Calculated properties

Task: estimate the HSE06 result for Br1 Mn1 Sb1 Se2 in Pnma (remark: not the ground state).
Answer: calculated band gap 1.69 eV

Q: What does HISS give for Al3 Rh1 Sc3 Sn2 in P-62m?
A: The calculated band gap is 0.00 eV.

Task: estimate the r²SCAN-L result for In1 Ir2 Mg1 in Fm-3m.
Answer: calculated band gap 0.00 eV

Q: What does HSE06 give for the (101) surface of Ca2MgCu4 in I4/mcm (6.0 Å film)?
A: The calculated band gap is 0.00 eV.

Task: estimate the HISS result for Au6 In2 Sn1 in C2/m.
Answer: calculated band gap 0.00 eV

Task: estimate the HSE06 result for the (11-20) surface of In2Ga2N3As in R3m (7.1 Å film).
Answer: calculated band gap 0.99 eV

Q: What does HISS give for a nanosheet of Br4 Mg1 Pb1 in P2/m (1L)?
A: The calculated band gap is 4.16 eV.

Q: What does rev-vdW-DF2 give for Hf2 S7 Se3 Zr3 in Cm?
A: The calculated band gap is 0.67 eV.

Q: What does r²SCAN+rVV10 give for the (110) surface of Rb3CoH6 in Fm-3m (6.0 Å film)?
A: The calculated band gap is 1.30 eV.

Task: estimate the HSE03 result for the (001) facet of Ag1 Hf1 Sc1 in Pnma (film thickness 12.0 Å).
Answer: calculated band gap 0.00 eV

Q: What does HISS give for the (10-10) facet of Mo2GaC MAX phase (film thickness 5.3 Å)?
A: The calculated band gap is 0.00 eV.
When bulk Mo2GaC (P63/mmc) is measured, the band gap is 0 eV (a metal, no gap).

Task: estimate the r²SCAN+SOC result for the (110) facet of In1 Pd1 Pt1 Y1 in F-43m (film thickness 7.1 Å).
Answer: calculated band gap 0.00 eV